Simulation summary

Li₄TiF₇ (Imm2) by HSE06 => sizes of the largest moments within atomic spheres (Ti) 0.74 μB
SrHo2CuO5 (Pnma) by HSE06 (remark: 4f moments left out) => sizes of the largest moments within atomic spheres (Cu) 0.71 μB
HgVSbCl₆ (P312) by HSE06 => sizes of the largest moments within atomic spheres (V) 1.77 μB
CrPaCl₆ (C2/m) by HSE06 => sizes of the largest moments within atomic spheres (Cr) 3.46 μB, sizes of the largest moments within atomic spheres (Pa) 0.93 μB
NaCr₃O₈ (C2/m) by HSE06 => sizes of the largest moments within atomic spheres (Cr) 2.37 μB
CsKCo2Br8 (P-1) by HSE06 => sizes of the largest moments within atomic spheres (Co) 2.87 μB, sizes of the largest moments within atomic spheres (Br) 0.17 μB
SrLaFe₂O₆ (R32) by HSE06 => sizes of the largest moments within atomic spheres (Fe) 3.80 μB, sizes of the largest moments within atomic spheres (O) 0.13 μB
RbBiCuCl₆ (C2) by HSE06 => sizes of the largest moments within atomic spheres (Cu) 0.68 μB
CsPbMgCl₆ (P312) by HSE06 => sizes of the largest moments within atomic spheres (Pb) 0.20 μB, sizes of the largest moments within atomic spheres (Cl) 0.11 μB
MnNpBr₆ (R3̄) by HSE06 => sizes of the largest moments within atomic spheres (Mn) 4.55 μB, sizes of the largest moments within atomic spheres (Np) 3.03 μB
C₇H₁₂Cl₃CuNO (P1̄) by HSE06 => sizes of the largest moments within atomic spheres (Cu) 0.69 μB
LiNpO₂(PO₄) (P1̄) by HSE06 => sizes of the largest moments within atomic spheres (Np) 0.80 μB
V₂O₃F₂ (P1̄) by HSE06 => sizes of the largest moments within atomic spheres (V) 0.80 μB, sizes of the largest moments within atomic spheres (O) 0.11 μB
ZrNiIrAl (F4̄3m) by HSE06 => sizes of the largest moments within atomic spheres (Ni) 1.06 μB
CaMn2Cl6 (C2/m) by HSE06 => sizes of the largest moments within atomic spheres (Mn) 4.51 μB
Ti₃VO₈ (C222) by HSE06 => sizes of the largest moments within atomic spheres (V) 0.78 μB
Fr₂NaMoI₆ (Fm3̄m) by HSE06 => sizes of the largest moments within atomic spheres (Mo) 2.42 μB
MnO(PO₄) (C2/c) by HSE06 => sizes of the largest moments within atomic spheres (Mn) 2.58 μB, sizes of the largest moments within atomic spheres (O) 0.83 μB
NbVCl6 (P-31m) by HSE06 => sizes of the largest moments within atomic spheres (V) 2.32 μB, sizes of the largest moments within atomic spheres (Nb) 0.48 μB
Na3GaCr2O6 (C2/m) by HSE06 => sizes of the largest moments within atomic spheres (Cr) 2.49 μB
K3Ir2O6 (R-3) by HSE06 => sizes of the largest moments within atomic spheres (Ir) 0.68 μB, sizes of the largest moments within atomic spheres (O) 0.21 μB
LaMgFeSnO₆ (Pc) by HSE06 => sizes of the largest moments within atomic spheres (Fe) 4.02 μB
Li2CuW2O8 (P-1) by HSE06 => sizes of the largest moments within atomic spheres (Cu) 0.77 μB; vs measured: ordered moment = 0.65 μB (for Cu, 1.5 K, neutron powder diffraction)
FeSbO2Cl (P1) by HSE06 => sizes of the largest moments within atomic spheres (Fe) 3.45 μB
Ba3PtO6 (C2/m) by HSE06 => sizes of the largest moments within atomic spheres (Pt) 0.71 μB, sizes of the largest moments within atomic spheres (O) 0.22 μB
NaZnCo2F8 (Cmmm) by HSE06 => sizes of the largest moments within atomic spheres (Co) 2.94 μB, sizes of the largest moments within atomic spheres (F) 0.13 μB
Ag₂RhBr₆ (P3̄1m) by HSE06 => sizes of the largest moments within atomic spheres (Ag) 0.13 μB
CsKMoBr6 (P312) by HSE06 => sizes of the largest moments within atomic spheres (Mo) 1.52 μB
Rb₂Os₃O₅Cl₇ (C2/c) by HSE06 => sizes of the largest moments within atomic spheres (O) 0.34 μB, sizes of the largest moments within atomic spheres (Os) 0.30 μB
Be2MnCl6 (C2/c) by HSE06 => sizes of the largest moments within atomic spheres (Mn) 4.38 μB
Cu(AsF₆)F (Imma) by HSE06 => sizes of the largest moments within atomic spheres (Cu) 0.82 μB
Ba₅Gd₈Co₄O₂₁ (I4/m) by HSE06 => sizes of the largest moments within atomic spheres (Gd) 6.88 μB, sizes of the largest moments within atomic spheres (Co) 2.52 μB